DFT results

ScHfIrCo (space group F-43m, no. 216) by GGA-PBEsol → volume 15.9 Å³ per atom
BeZnHg3Te5 (space group P1, no. 1) by HSE06 hybrid DFT → volume 30.9 Å³ per atom
Mg2Ga (space group P-62m, no. 189) by r2SCAN meta-GGA → volume 19.9 Å³ per atom; vs measured: Mg2Ga (P-62c): volume 20.15 Å³/atom (diffraction)
Au2Ag (space group Pnma, no. 62) by GGA-PBEsol → volume 16.9 Å³ per atom
NaRhS2 (space group P-3m1) by AM05 → volume 17.7 Å³ per atom
Au4Cu3 (space group I4/mmm, no. 139) by r2SCAN meta-GGA → volume 15.0 Å³ per atom
Ga2SiO (space group Fdd2) by SevenNet-l3i5 (machine-learned potential) → volume 16.8 Å³ per atom
Co4Se5S3 (space group R3, no. 146) by r2SCAN meta-GGA → volume 15.2 Å³ per atom
Ba6O5F (space group C2/m) by r2SCAN+D3(BJ) → volume 21.0 Å³ per atom
Rb2Mg2BiAs (space group Imma) by r2SCAN meta-GGA → volume 32.6 Å³ per atom
Nb4W5Mo (space group P4/mmm, no. 123) by r2SCAN meta-GGA → volume 16.6 Å³ per atom
Nb5Te4 (space group I4/m) by GGA-PBEsol → volume 21.3 Å³ per atom; vs measured: volume 21.63 Å³/atom (diffraction)
Li3PTe4 (space group Pmn2_1, no. 31) by PET-OMat-S (machine-learned potential) → volume 30.2 Å³ per atom
Sr2Te3Se (space group P1, no. 1) by MACE-MPA-0 (machine-learned potential) → volume 35.5 Å³ per atom
NaMg2AlSe4 (space group I-42m, no. 121) by GGA-PBEsol → volume 26.1 Å³ per atom
CdSnBi2 (space group I-42d, no. 122) by r2SCAN meta-GGA → volume 38.3 Å³ per atom